Simulation summary

With PBE, we obtain for a (11-20)-oriented surface of Si3Ge2Sn (P3m1) (H-passivated thin film, t = 6.0 Å) a CBM depth below vacuum of 3.24 eV. With PBEsol, we obtain for a neutral Te vacancy (next to 2 Nd and 4 Te) in a sheet of NdLaTe6 (32-atom cell) a z_max − z_min of the atomic positions of 9.303 Å, a mean outward displacement of first-shell atoms from the defect site of 0.038 Å and a maximum host-atom displacement of 0.077 Å. Calculations on a (110)-oriented surface of YScN2 (P4/mmm) (slab thickness = 9.4 Å) with PBEsol yield a surface formation energy of 1.03 J m⁻². Calculations on S-site Cl (site 2 of 2) in ordered ZnS0.5Se0.5 (R3m) (sublattice concentration 1/8) with PBEsol yield a substitution energy E_sub of 1.52 eV. With PBEsol, we obtain for a (100)-oriented surface of BaZn2P2 (I4/mmm) (slab thickness = 4.0 Å) a surface formation energy of 0.72 J m⁻². Calculations on pyrochlore Ca2Ta2O7 with SevenNet-0 (machine-learned potential) yield an enthalpy of formation of -3.08 eV per atom. With PBE, we obtain for the neutral Zn vacancy (site 2 of 3) in gamma-brass Co2Zn11 (Zn-rich limit, 26-atom supercell) (remark: doubtful: it includes the strain energy of another functional's geometry) a formation energy E_f of 0.41 eV. With PBE, we obtain for MgZn2Te3 (P3m1) a cell volume per atom of 31.1 A^3/atom. In experiments on CsAuI3 (I4/mmm), the volume is 41.49 Å³/atom (297 K, diffraction). Calculations on mixed-valence perovskite CsAuI3 with PBEsol yield a cell volume per atom of 39.3 A^3/atom. With PBE, we obtain for the neutral In vacancy in CuAu-ordered In0.5Ga0.5Sb (pure-element reservoirs, 32-atom supercell) (remark: doubtful) a formation energy E_f of 1.72 eV. With rigid-ion Morse (force field), we obtain for ZnTiO3 (C2/m) a Hill-averaged shear modulus G_H of 80.98 GPa, a polycrystalline Young's modulus (Hill) of 205.9 GPa and an ω_max(Γ) of the simulation cell of 836.7 cm⁻¹. With PBE+D3(BJ), we obtain for In4Ga2TeSe5 (Cm) an enthalpy of formation of -0.45 eV per atom. Calculations on a neutral P-on-Al antisite (next to 3 As and 1 P) in ordered AlP0.5As0.5 (R3m) (pure-element reservoirs, 28-atom supercell) with PBEsol yield a formation energy E_f of 2.68 eV. Calculations on a (001)-oriented surface of cuprostibite (Cu2Sb) (slab thickness = 12.3 Å) with PBE+D3(BJ) yield a workfunction of 4.40 eV. Calculations on a two-dimensional crystal of BiTeI (P63mc) (1 layer thick) with PBE0@PBE (remark: doubtful) yield a CBM depth below vacuum of 3.53 eV. Experimentally, Li2S (Fm-3m) has a volume of 15.62 Å³/atom (diffraction). With MACE-MPA-0+D3(BJ) (machine-learned potential), we obtain for antifluorite Li2S a cell volume per atom of 14.6 A^3/atom.